Computed values

Task: estimate the PBEsol result for rhombohedral CuAl3 in R-3m.
Answer: volume 15 Å³ per atom

Task: estimate the r2SCAN+D3(BJ) result for tetragonal KLiSe in P4/nmm (-0.8% uniaxial deformation along [100]) (remark: without LO-TO splitting).
Answer: highest zone-center phonon 384 cm⁻¹

Task: estimate the PBEsol result for BAlNSb in Pmm2 (at 12 GPa).
Answer: volume 13 Å³ per atom

Task: estimate the PBEsol result for orthorhombic Pb4Zr2Sb2O13 in Imm2 (-2.4% uniaxial deformation along [100]).
Answer: volume 14 Å³ per atom

Task: estimate the SevenNet-0+D3(BJ) (machine-learned potential) result for rhombohedral As2Sb2SeTe5 in R3m.
Answer: shear modulus (Hill average) 9.62 GPa, Young's modulus (Hill average) 27.02 GPa, elastic constant C11 59.79 GPa, elastic constant C12 38.72 GPa, elastic constant C13 39.82 GPa and elastic constant C33 66.19 GPa

Q: What does PBEsol give for rhombohedral Al8P4Sb3As in R3m?
A: The calculated smallest direct gap is 0.487 eV.

Task: estimate the PBEsol result for PtCoNi2Ge2Si2 in Pm (-1.5% biaxial strain in the (010) plane, other dimensions held).
Answer: mean distance to the nearest neighbour 2.292 Å, shortest distance from Ni to its first shell of neighbours 2.253 Å and longest distance from Ni to its first shell of neighbours 2.769 Å

Task: estimate the PET-OMAD-S (machine-learned potential) result for HfO2 in P42/nmc (-1% biaxial strain in the (001) plane).
Answer: lowest optical phonon at the zone centre (negative if imaginary) 105.6 cm⁻¹

Experimentally, CuF2 (P21/c) has a volume of 11.57 Å³/atom (diffraction).
Q: What does rVV10 give for orthorhombic cupric fluoride (CuF2) in Pbca (remark: not the ground state)?
A: The volume is 11 Å³ per atom.

As measured, BP (F-43m) has a smallest direct gap of 4.25 eV (film, photo- and electroreflectance).
Task: estimate the HSE06@PBE result for zinc blende boron monophosphide in F-43m (-3% uniaxial deformation along [111]).
Answer: calculated smallest direct gap 3.956 eV

Task: estimate the MACE-MPA-0 (machine-learned potential) result for hexagonal Ba3P in P6_3/mcm.
Answer: shear modulus (Hill average) 3.20 GPa, Young's modulus (Hill average) 8.33 GPa, elastic constant C11 10.98 GPa, elastic constant C12 3.50 GPa, elastic constant C13 2.38 GPa and elastic constant C33 28.85 GPa

Task: estimate the PBE0@PBE result for trigonal GaAl2P3 in P3m1.
Answer: calculated band gap 2.9 eV

Task: estimate the LDA result for trigonal ordered HfS0.5Se1.5 in P3m1.
Answer: volume 23 Å³ per atom

Q: What does PBE give for Sc3Zn2InO8 in Cm (+1% biaxial strain in the (010) plane)?
A: The hole mass (harmonic mean over directions) is 1.362 m_e, the energy relative to the unstrained cell is 1.459 meV/atom and the mean in-plane stress, positive in tension is 2.023 GPa.

Q: What does Tersoff (force field) give for SiGe7 in Pmm2 (+1.5% shear strain between [100] and [010])?
A: The energy relative to the unstrained cell is 0.717 meV/atom and the shear stress is 0.685 GPa.

Q: What does HSE06 give for trigonal Sn5Si7 in P3m1 (under biaxial strain of +1.6% in the (10-10) plane, other dimensions fixed)?
A: The calculated smallest direct gap is 0.305 eV.

Q: What does r2SCAN give for GaB2N2P in P3m1?
A: The volume is 10 Å³ per atom.

Task: estimate the PW91 result for orthorhombic TiRuIr2O8 in Cmm2.
Answer: density of states within about 0.4 eV of the Fermi level 0.493 states/eV per atom

Q: What does PBE give for hexagonal tungsten monophosphide (WP) in P-6m2?
A: The density of states within about 0.2 eV of the Fermi level is 0.399 states/eV per atom and the mean Fermi velocity is 6.586 10⁵ m/s.

Task: estimate the r2SCAN result for a sheet of CoO2 (+1.6% uniaxial strain in its plane, at right angles to a shortest lattice vector) (remark: doubtful: the cells may be in different spin or electronic states, so their differences needn't come from the stated change).
Answer: largest spin moment on one atom 0.948 μB

Task: estimate the MACE-MPA-0 (machine-learned potential) result for rhombohedral Hf3V2N5 in R-3m (+3% uniaxial deformation along [0001]).
Answer: volume 11 Å³ per atom

When SnO2 (rutile, P42/mnm) is measured, the band gap is 3.7 eV.
Q: What does HSE06@PBE give for anatase-type stannic oxide in I4_1/amd?
A: The calculated smallest direct gap is 3.787 eV.

Task: estimate the r2SCAN result for cubic Cu2NiIn in F-43m.
Answer: density of states within about 0.2 eV of the Fermi level 0.402 states/eV per atom and mean Fermi velocity 8.587 10⁵ m/s

Q: What does r2SCAN+D3(BJ) give for monoclinic Se3Cl2 in P2_1/c (+1.2% uniaxial deformation along [100]) (remark: doubtful)?
A: The hole mass (harmonic mean over directions) is 1.611 m_e.